Simulation summary

1. tetragonal ordered In0.5Al0.5S (I-42d, No. 122): r²SCAN+rVV10 hole effective mass mh* harmonically averaged over directions 0.513 m0, relative total energy (I4/mcm phase taken as zero) 141.8 meV per atom
2. monoclinic FeCr2Te4 (C2/m, No. 12): PBEsol a-axis length 12.85 Å, unit-cell edge length b 3.924 Å, lattice constant c 6.708 Å, mass density 7.613 g/cm^3, average distance from each atom to its closest neighbor 2.611 Å, angle β between the conventional lattice vectors a and c 120.2 degrees [experimental value: b = 3.927 Å (295 K, powder X-ray diffraction, on the paper's own axes)]
3. monoclinic C5H13O3P (P2_1/c, No. 14): HSE06+D3 calculated Eg (direct) 6.593 eV
4. orthorhombic SbGaS2Se (Cmc2_1, No. 36): r²SCAN+D3(BJ) volume 25.2 Å3/atom
5. monoclinic Cr2Fe3Co2 (Cm, No. 8): r2SCAN (remark: doubtful: it relaxed to a cell whose proportions differ from the given one's by over 8%) heat of formation 0.17 eV per atom
6. tetragonal CsNaOsO4 (I-4, No. 82): PBEsol (remark: doubtful) ⟨ε∞⟩ 2.659, n_avg (long-wavelength limit, mean over directions) 1.631
7. trigonal Zn2Hg4SSe5 (P3m1, No. 156): PBEsol volume 26.2 Å3/atom
8. monoclinic BaPb5O6 (C2/m, No. 12): r2SCAN volume 19.0 Å3/atom
9. orthorhombic WTi2IrO8 (Cmm2, No. 35): PET-OMat-S (machine-learned potential) isotropic shear modulus μ (Hill approximation) 85.16 GPa, Hill-averaged Young's modulus 226.5 GPa, polycrystalline Poisson's ratio ν (Hill average) 0.330, longitudinal sound velocity vl (polycrystalline) 6.724 km s⁻¹, shear sound speed (polycrystalline) 3.387 km s⁻¹, θD^el 505.7 K
10. cubic ZrIrCuAl (F-43m, No. 216): LDA R(589 nm) 49.51 %, refractive index at a wavelength of 589 nm 4.091, k at 589 nm 2.548, refractive index at a wavelength of 193 nm 1.706, k at 193 nm 2.605
11. orthorhombic Sc2AgZn (Pmma, No. 51), +1% biaxial strain in the (001) plane: MACE-MPA-0 (machine-learned potential) volume 19.9 Å3/atom
12. YV2Ru3 (P4/mmm): PBEsol+DMFT largest paramagnetic-state d-shell local moment at long times 0.180 Bohr magnetons, instantaneous d-shell moment (maximum over sites) 1.807 Bohr magnetons, mass enhancement m*/m 1.174
13. Zr5WZn2 (I4/mmm), -3% biaxial strain in the (110) plane: CHGNet 0.3.0 (machine-learned potential) volume 19.8 Å3/atom
14. orthorhombic Zr2NbReS8 (Imm2, No. 44), +1.5% uniaxial strain along [001], other dimensions held: r²SCAN+D3(BJ) near-Fermi-level density of states (DOS, window half-width ≈ 0.4 eV) 0.294 states/eV per atom, E(ε) − E(0) 2.303 meV per atom, applied uniaxial stress (σ > 0 for tension) 2.434 GPa
15. tetragonal AuAlTe2 (I-42d, No. 122): LDA hole effective mass mh* harmonically averaged over directions 0.106 m0, isotropic shear modulus μ (Hill approximation) 18.39 GPa, Hill-averaged Young's modulus 50.24 GPa, single-crystal elastic constant C11 79.08 GPa, single-crystal elastic constant C12 55.37 GPa
16. In3BAs2Sb2 (Pmm2): WC near-Fermi-level density of states (DOS, window half-width ≈ 0.2 eV) 0.141 states/eV per atom
17. tetragonal SrMg6Al2 (P4/mmm, No. 123), +1.5% biaxial strain in the (001) plane, other dimensions held: r2SCAN E(ε) − E(0) 3.107 meV per atom, average in-plane normal stress (+ tensile, − compressive) 1.282 GPa
18. trigonal BaYZn2Ga2 (P-3m1, No. 164): LDA calculated energy gap 0.00 eV
19. rhombohedral Pb3SiC6 (R3m, No. 160): r²SCAN+rVV10 near-Fermi-level density of states (DOS, window half-width ≈ 0.2 eV) 0.269 states/eV per atom
20. NaAc2FeO6 (Fm-3m): BEEF-vdW (remark: not the ground state) me* 1.31 m0
21. tetragonal NbRhAuZn (I-4m2, No. 119): PBEsol volume 15.1 Å3/atom
22. orthorhombic ordered NbSn1.5Ge0.5 (Fdd2, No. 43), +2.4% uniaxial strain along [001]: PBEsol near-Fermi-level density of states (DOS, window half-width ≈ 0.4 eV) 0.517 states/eV per atom, E(ε) − E(0) 4.960 meV per atom, applied uniaxial stress (σ > 0 for tension) 2.871 GPa
23. tetragonal CaRuFeP2 (I-4m2, No. 119): r2SCAN (remark: without LO-TO splitting) maximum zone-center phonon frequency (no LO-TO splitting) 422 cm^-1
24. tetragonal Ir4Hg3Si (I4/mmm, No. 139): PET-MAD-S 1.6 (machine-learned potential) (remark: without LO-TO splitting) maximum zone-center phonon frequency (no LO-TO splitting) 230 cm^-1
25. tetragonal HfZrSi2As2 (P4mm, No. 99): PET-OMAD-S (machine-learned potential) single-crystal elastic constant C44 60.05 GPa, polycrystalline Poisson's ratio ν (Hill average) 0.247, longitudinal sound velocity vl (polycrystalline) 5.459 km s⁻¹, shear sound speed (polycrystalline) 3.162 km s⁻¹, θD^el 402.6 K
26. Ti2Pd2SiGe (P21/m), at 8 GPa: HSE06 volume 14.3 Å3/atom
27. tetragonal PbGe3 (P-4m2, No. 115), +1% biaxial strain in the (110) plane, other dimensions held: WC near-Fermi-level density of states (DOS, window half-width ≈ 0.2 eV) 0.129 states/eV per atom
28. tetragonal CsAgCdSe2 (I-4m2, No. 119): mBJ me* 0.28 m0
29. hexagonal UPtIn (P-62m, No. 189): PBEsol a-axis length 7.259 Å, lattice constant c 4.128 Å, mass density 14.49 g/cm^3, average distance from each atom to its closest neighbor 2.836 Å, shortest U–neighbor distance in the first coordination shell 3.000 Å, longest U bond length in the first coordination shell 3.357 Å [experimental value: a = 7.413 Å (Fe2P type)]
30. rhombohedral AgSb2Se4 (R-3m, No. 166), on the lattice of AgSb2Te4: LDA near-Fermi-level density of states (DOS, window half-width ≈ 0.2 eV) 0.471 states/eV per atom
31. Rb2BaSn2Se4 (C2/m): PBEsol volume 33.4 Å3/atom
32. MgC2 (P42/mnm), +1.5% biaxial strain in the (100) plane: HSE06 (remark: doubtful) hole effective mass mh* harmonically averaged over directions 1.335 m0